Crystal, Space group, System, measured, Theory, Remark, Result
rhombohedral Sb₂SSeTe, R3m, -, -, r2SCAN+D3(BJ), -, mean electron mass 0.54 electron masses
monoclinic CoNiSi₄(100) slab, C2/m, film 12.4 angstroms in thickness, -, PET-OMAD-S (machine-learned potential), -, surface energy 1.49 J/m²
rhombohedral AlCu(101̄0) slab, R3̄m, film 4.8 angstroms in thickness, -, PBE, -, work function 4.41 eV
CuPt-ordered InGaAs2, R3m, "(11-20) surface, 12.5 Å film", -, r2SCAN+D4, -, ionization potential 5.12 eV
CuO, P42/mmc, "(101) surface, 7.7 Å film", -, PBE+D3, doubtful: it includes the strain energy of another functional's geometry, surface energy 0.95 J/m²
monoclinic Hf₄S₅Se₃, Cm, "2D form, 1-layer", -, r2SCAN+D3(BJ), -, calculated band gap 1.24 eV
hexagonal LiI (lithium iodide), P6₃mc, "(101̄0) face, film 7.9 angstroms in thickness", LiI (Fm-3m): electron affinity = 1.4 eV, PBE+D3(BJ), -, electron affinity 2.14 eV
trigonal Mg₃CdZn₂O₆, P3m1, "neutral V_{O} (site 6 of 6), 36-atom supercell, elemental reference states", -, PBE, -, defect formation energy 4.34 eV
monoclinic LaY₅Al₂O₁₂, Cm, -, -, RPBE, doubtful, hole mass (harmonic mean over directions) 2.012 m_e
orthorhombic Ta₂O₅ (tantala), Pmmn, -, "Ta2O5 (Amm2): band gap = 4.0 eV (powder, diffuse reflectance)", PBEsol, -, calculated smallest direct gap 2.753 eV
rhombohedral PtTe, R3̄m, -, -, PW91, doubtful: it includes the strain energy of another functional's geometry, energy of formation -0.17 eV per atom
tetragonal VCoNiSi₆(100) slab, I4mm, film 5.4 angstroms in thickness, -, PBE, doubtful: the cell's symmetry or starting geometry may have kept it from a lower structure, surface energy 1.51 J/m²